{"compound": "monoclinic Cu₂CdSiS₃Se(010)", "space_group": "Cm", "system": "7.7 Å film", "method": "r2SCAN+D3(BJ)-ATM", "conduction band minimum below the vacuum level [eV]": 3.94}
{"compound": "orthorhombic Cu₂HgSiSe₄", "space_group": "Pmn2₁", "system": "Te_Hg, 1 in 4", "method": "PBEsol", "computed highest occupied to lowest unoccupied eigenvalue gap [eV]": 0.000}
{"compound": "orthorhombic Mg₂CuNiGe₂", "space_group": "Ibam", "method": "r2SCAN+rVV10", "atomic volume [A^3/atom]": 15.8}
{"compound": "trigonal TlMnVBr₆", "space_group": "P312", "system": "v_Br×, 27-atom cell", "method": "r2SCAN", "near-Fermi-level density of states (DOS, window half-width ≈ 0.4 eV) [states/eV per atom]": 0.235, "spin polarization ratio near the Fermi energy [%]": 100, "total magnetization of the cell [μ_B]": 22, "maximum local spin moment [μ_B]": 4.587}
{"compound": "monoclinic NaAuS₂O₈", "space_group": "P2₁/c", "system": "V_O× (site 2 of 4), 48-atom cell, from the pure elements", "method": "SevenNet-0 (machine-learned potential)", "E_f [eV]": 1.57}
{"compound": "hexagonal MgV₄AlC₂(112̄0)", "space_group": "P6̄m2", "system": "5.8 Å film", "method": "r2SCAN+D3(BJ)", "WF [eV]": 3.60}
{"compound": "Sc4Pt2AuAg", "space_group": "R-3m", "method": "PBEsol", "atomic volume [A^3/atom]": 18.1}
{"compound": "In2AlAs2Sb", "space_group": "I-4m2", "system": "(100) surface, 4.3 Å film", "method": "HSE06", "ionization potential [eV]": 5.15}
{"compound": "orthorhombic ordered Sc₀.₅In₀.₅N(010)", "space_group": "Pmc2₁", "system": "6.1 Å film", "method": "PET-OMAD-S (machine-learned potential)", "surface energy [J/m2]": 1.28}
{"compound": "Pt6AuCu5", "space_group": "Immm", "system": "(010) surface, 10.9 Å film", "method": "PBEsol", "near-Fermi-level density of states (DOS, window half-width ≈ 0.2 eV) [states/eV per atom]": 1.068}
{"compound": "tetragonal Ca₄Pd₂N(100)", "space_group": "I4/mmm", "system": "11.7 Å film", "method": "HSE06", "remark": "doubtful: the k-mesh, or the interpolation on it, may be too coarse", "near-Fermi-level density of states (DOS, window half-width ≈ 0.2 eV) [states/eV per atom]": 0.348}
{"compound": "Ti₂In₅", "system": "(100)-oriented slab, about 10 Å thick, with Zn for the outermost In", "method": "PBEsol", "average nearest-neighbour interatomic distance [Å]": 2.826, "vertical height h between the lowest and highest atoms [Å]": 8.653, "substituent–host NN distance in the slab [Å]": 2.686}
{"compound": "orthorhombic B₄P₃Sb", "space_group": "Amm2", "system": "Sbᵢ×, 64-atom cell, from the pure elements", "method": "r2SCAN", "remark": "doubtful: a label or description may not fit the structure that was computed", "E_f [eV]": 7.14}
{"compound": "hexagonal MnCo₃(112̄0)", "space_group": "P6̄m2", "system": "6.1 Å film", "method": "HSE06", "remark": "doubtful: the cells may differ in a second way, such as a distortion that only some of them made, so their differences needn't come from the stated change", "total magnetic moment per atom [Bohr magnetons per atom]": 2.41}
{"compound": "tetragonal Ca₂YAg", "space_group": "P4mm", "system": "V_Ag×, 32-atom cell", "method": "r2SCAN", "mean outward NN displacement Δr around the defect [Å]": -0.003, "maximum atomic displacement in the host lattice [Å]": 0.020}
{"compound": "orthorhombic dilithium peroxide(110)", "space_group": "Pnma", "system": "7.9 Å film", "method": "TASK", "computed band gap E_g [eV]": 3.82, "experiment": "bulk LiO (P63/mmc): optical gap = 3.0 eV (powder, 295 K, UV/Vis diffuse reflectance)"}